crystal  symmetry  system  theory  remark  volume [Å³/atom]  experimental value
zinc-blende indium(III) antimonide  F-43m  -  vdW-DF3-opt1  -  35  volume 34.12 Å³/atom (diffraction)
Ag2CaGeS4  I222  -0.75% [100] uniaxial strain  r²SCAN+D3(BJ)  -  21  -
Y3As2Bi  P-3m1  -  MACE-MPA-0 (machine-learned potential)  -  27  -
RuNiCu4  P4/mmm  -  PBEsol  -  12  -
aluminum oxide  P6_3/mmc  P = 4 GPa  PBEsol  -  9  Al2O3 (R-3c) at ambient pressure: volume 8.50 Å³/atom (diffraction)
Na2Ca2SeTeF2  P4mm  -  r²SCAN+rVV10  -  21  -
Mg2Sr2SiGe  Pmc2_1  -  LDA  -  24  -
AgPdYMg  F-43m  -  PBEsol  -  19  -
Zr2CTe  P6_3/mmc  -  r2SCAN  -  18  -
Os2SrO6  P-31m  -  SevenNet-0 (machine-learned potential)  -  15  -
MoHfS3Te  P3m1  ε_biax = +1.6% in the (0001) plane  r²SCAN+rVV10  -  22  -
BiSbV2O8  P2  ε_biax = +4.5% in the (100) plane  LDA  -  15  -
NiV  P4/mmm  -  revTPSS  -  11  -
PdScSi  P-62m  -  PBEsol  -  16  -
Mo2W3C5  P-6m2  -  vdW-DF2  -  11  -
CrSbF6  R-3  -  HSE06  doubtful: it relaxed to a cell whose proportions differ from the given one's by over 8%  16  -